First-principles data

Co₂PtNiAl₂ (P-4m2, No. 115); DFT-PBEsol; density of states within about 0.4 eV of the Fermi level 1.214 states/eV per atom; highest zone-centre vibration of the computed cell 415.2 cm⁻¹
Ag₂CuAsTe₄ (I-4, No. 82); MACE-MPA-0 (machine-learned potential); lowest optical phonon at the zone centre (negative if imaginary) 29.41 cm⁻¹
La₂In₃AgS₈ (Imm2, No. 44); HISS; volume 25.6 Å³ per atom
In₃PAs₂ (I-4m2, No. 119); DFT-PBEsol; shear modulus (Hill average) 27.92 GPa; Young's modulus (Hill average) 72.33 GPa; elastic constant C11 102.2 GPa; elastic constant C12 28.15 GPa; elastic constant C13 46.70 GPa; elastic constant C33 82.90 GPa
Cu₂Ag₃ (Immm, No. 71); EAM (force field) (remark: without LO-TO splitting); highest zone-center phonon 193 cm⁻¹
BaCaZnIn (F-43m, No. 216); DFT-HSE06; calculated band gap 0.00 eV
AuBiOS (Cmme); MACE-MPA-0 (machine-learned potential); volume 18.7 Å³ per atom
Ba₂Pd₃Ga (Pmm2, No. 25), on the lattice of Ba2Au3Ga; DFT-r2SCAN; mean distance to the nearest neighbour 2.874 Å; mean distance from the Pd site to its 3 nearest neighbours 2.786 Å
lead(II,IV) oxide (Pb₃O₄) (Pbam, No. 55); DD-r2SCANH; calculated band gap 2.30 eV; vs experimental value: Pb3O4 (red lead, P42/mbc): band gap = 2.14 eV
Mn₄Fe₃Ni (P4/mmm, No. 123); MACE-MPA-0 (machine-learned potential); lowest optical phonon at the zone centre (negative if imaginary) 107.9 cm⁻¹
V2WRu (Fm-3m), at 3 GPa; SG4; lowest optical phonon at the zone centre (negative if imaginary) 211.1 cm⁻¹
Ga₂B₄As₃Sb₃ (P3m1, No. 156), +2% biaxial strain in the (0001) plane, other dimensions held; DFT-r2SCAN (remark: without LO-TO splitting); highest zone-center phonon 647 cm⁻¹
Na₂CdGeSe₄ (I-42m, No. 121); DFT-PBEsol; elastic constant C13 13.87 GPa; elastic constant C33 83.00 GPa; elastic constant C44 8.99 GPa; Poisson's ratio (Hill average) 0.319; longitudinal speed of sound in a polycrystal 3.049 km/s; transverse speed of sound in a polycrystal 1.572 km/s
MgTiZr₂C (P4/mmm, No. 123), on the lattice of MgScZr2C; DFT-r2SCAN; phonon-limited resistivity at 300 K 40.7 μΩ cm
ordered W₀.₂₅Mo₀.₇₅S₂ (P-6m2, No. 187), +2.25% shear strain between [1-100] and [0001]; GFN1-xTB (tight binding) (remark: doubtful: it relaxed to a cell whose proportions differ from the given one's by over 8%); energy relative to the unstrained cell 0.212 meV/atom; shear stress 0.168 GPa
HgZn3SeTe3 (R3m), at 2 GPa; r2SCANh; calculated smallest direct gap 0.841 eV
Ca₂Sn₂SiP (P4mm, No. 99); DFT-PBEsol; density of states within about 0.2 eV of the Fermi level 0.399 states/eV per atom; shear modulus (Hill average) 24.12 GPa; Young's modulus (Hill average) 61.05 GPa; elastic constant C11 72.92 GPa; elastic constant C12 43.65 GPa; elastic constant C13 16.23 GPa
Ta₆NiPt (Pm-3, No. 200); BEEF-vdW; shear modulus (Hill average) 99.21 GPa; Young's modulus (Hill average) 257.6 GPa; highest zone-centre vibration of the computed cell 262.1 cm⁻¹; energy of mixing from Ta3Pt and Ta3Ni in the Pm-3n structure -3.228 meV/atom; Poisson's ratio (Hill average) 0.298; longitudinal speed of sound in a polycrystal 4.609 km/s
Cs₃TeO₄F (P-43m, No. 215), -1.5% biaxial strain in the (111) plane; DFT-r2SCAN; energy relative to the unstrained cell 1.645 meV/atom; mean in-plane stress, positive in tension -0.685 GPa
SbAlO₂S (P4mm, No. 99); HISS (remark: without LO-TO splitting); highest zone-center phonon 612 cm⁻¹
platinum monosulfide (PtS) (P4₂/mmc, No. 131), -1.6% biaxial strain in the (110) plane; DFT-r2SCAN; volume 18.6 Å³ per atom; vs experimental value: unstrained PtS (P42/mmc): volume = 18.36 Å³/atom (diffraction)
Nb₇Au (P4/mmm, No. 123); rev-vdW-DF2 (remark: doubtful: the average over energy may be far from the value at the Fermi level itself, and can even change the other way); density of states within about 0.2 eV of the Fermi level 0.911 states/eV per atom
SnHgS2 (P3m1), +0.5% uniaxial strain along [11-20]; DFT-HSE06 (remark: doubtful: two programs disagree under PBEsol); calculated smallest direct gap 1.068 eV
Mg₄PbSiO₈ (P3m1, No. 156); DFT-PBEsol; calculated smallest direct gap 1.952 eV